Simulation summary

Within PET-MAD-S 1.6 (machine-learned potential), Ta5Ti2 (space group #166) is found to have a cell volume per atom of 17.8 A^3/atom.

Within LAK, Ag2NiSn (space group P3m1) (remark: doubtful) is found to have an average Fermi velocity of 6.009 10⁵ m/s.

Ag2BeSiTeSe3 (space group #1) was studied in HSE06 (remark: doubtful: it includes the strain energy of another functional's geometry), where its enthalpy of formation equals -0.43 eV atom⁻¹.

Within MACE-MPA-0 (machine-learned potential), V3ZrN4 (space group #65) is found to have a wavenumber of the lowest-lying optical phonon at the Brillouin zone centre (negative if imaginary) of -146.9 1/cm.

WSe2 (space group #187) was studied in HSE06+D3, where its computed band gap equals 1.64 eV. When WSe2 (P63/mmc) is measured, the band gap is 1.35 eV (295 K, optical absorption and photoresponse).

Within HSE12s, MgCs4As2 (space group #166) is found to have a computed minimum direct energy gap of 1.217 eV.

Within PBEsol, cubic perovskite PbCsBr3 (ε_[001] = -4.5%, uniaxial) is found to have a direction-averaged hole mass mh (harmonic mean) of 0.112 m_e, an energy relative to the unstrained structure of 15.62 meV/atom and a tension-positive uniaxial stress of -2.953 GPa. Experimentally, unstrained PbCsBr3 (Pnma) has a hole mass of 0.24 m_e (single crystal, angle-resolved photoelectron spectroscopy).

Pt5NiAg4 (space group P4/mmm) was studied in SCAN, where its enthalpy of formation equals -0.01 eV atom⁻¹.